Calculations on Al7Se10 [R32] with HSE06 yield a calculated least direct gap of 2.99 eV and a density of 3.64 g/cm³.
Calculations on LaSCl [Pnma, #62] with PBE yield a calculated least direct gap of 1.89 eV.
Calculations on MnSnCl4 [Fdd2, #43] with r2SCAN+U+rVV10 yield a calculated least direct gap of 3.51 eV.
Calculations on Ba2LaInO5 [Ima2, #46] with HSE06 yield a calculated least direct gap of 2.74 eV.
With r2SCAN+rVV10, we obtain for RbMn2ScTe4 [Cmme, #67] a calculated least direct gap of 1.26 eV.
Calculations on CsMg4P3 [R-3m, #166] with HSEsol yield a calculated least direct gap of 2.07 eV, a density of 2.75 g/cm³ and an energy above competing phases of 31 meV/atom.
Calculations on MgSnF6 [R-3, #148] with r²SCAN yield a calculated least direct gap of 6.32 eV.
With HSE06, we obtain for YBiO2Br2 [P4mm, #99] a calculated least direct gap of 3.78 eV.
Calculations on Fe2BrF5 [P4/nbm, #125] with r2SCAN+U+rVV10 yield a calculated least direct gap of 1.68 eV.
Calculations on BaYCuMnO5 [P4/nmm] with HSE06 yield a calculated least direct gap of 1.82 eV and a density of 6.20 g/cm³.
With HSE06, we obtain for RbAcS2 [P63/mmc, #194] a calculated least direct gap of 3.93 eV and a density of 4.73 g/cm³.
With HSE06, we obtain for Cs3Bi2Br9 [R32, #155] a calculated least direct gap of 4.31 eV. As measured, Cs3Bi2Br9 (P-3m1) has an optical gap of 2.84 eV (at the exciton peak, at room temperature, by spectroscopic ellipsometry, on a single crystal).
With HSE06, we obtain for Tl2HfI6 [P21/c] a calculated least direct gap of 2.86 eV.
With HSE06, we obtain for double perovskite Sr2LuTaO6 a calculated least direct gap of 4.67 eV.
With r²SCAN, we obtain for KNa2AuO2 [Ibam, #72] a calculated least direct gap of 2.36 eV.
Calculations on NaLiS [P4/nmm, #129] with r2SCANh yield a calculated least direct gap of 4.47 eV, a density of 1.97 g/cm³ and an energy above competing phases of -11 meV/atom.
Calculations on AlP [Cmc21, #36] with HSE06 yield a calculated least direct gap of 2.93 eV. In experiments on AlP (zincblende, F-43m), the smallest direct gap is 3.63 eV (4 K, optical).
With HSE06, we obtain for CuScSe2 [P3m1, #156] a calculated least direct gap of 2.25 eV.
With HSE06, we obtain for Tl3ScF6 [Fm-3m] a calculated least direct gap of 4.37 eV.
With r2SCAN0, we obtain for NaCaBe2F7 [Pna21, #33] a calculated least direct gap of 11.09 eV, a density of 2.66 g/cm³ and an energy above competing phases of 14 meV/atom.
Calculations on LuWO4Cl [P-1, #2] with HSE06 yield a calculated least direct gap of 5.06 eV.
Calculations on Ag2PdF6 [P-31m] with HSE06 yield a calculated least direct gap of 2.26 eV.
Calculations on CsCdSb [P-6m2] with HSE06 yield a calculated least direct gap of 0.78 eV.
With r2SCAN+rVV10, we obtain for AgFeCrO5 [C2/c, #15] a calculated least direct gap of 0.33 eV.
With PBE, we obtain for half-Heusler TaPtGa a calculated least direct gap of 0.99 eV.
Calculations on BaLu3ZrN5 [P21/m, #11] with HSE06 yield a calculated least direct gap of 0.61 eV.
With r2SCANh, we obtain for MnSbF8 [C2, #5] a calculated least direct gap of 3.92 eV and a density of 4.16 g/cm³.
With HSE06, we obtain for KIrS2 [R-3m, #166] a calculated least direct gap of 2.50 eV.
Calculations on Rb3YH6 [P21/c, #14] with PBE yield a calculated least direct gap of 2.86 eV.
With r2SCAN+U, we obtain for Y2CuTiO6 [P21/m, #11] a calculated least direct gap of 1.69 eV.
With HSE06, we obtain for Y(CO3)(OH)·H2O [Cmc21, #36] a calculated least direct gap of 7.04 eV.
With HSE06, we obtain for Ca2CrO3 [Immm, #71] a calculated least direct gap of 2.79 eV, a density of 3.89 g/cm³ and an energy above competing phases of 39 meV/atom.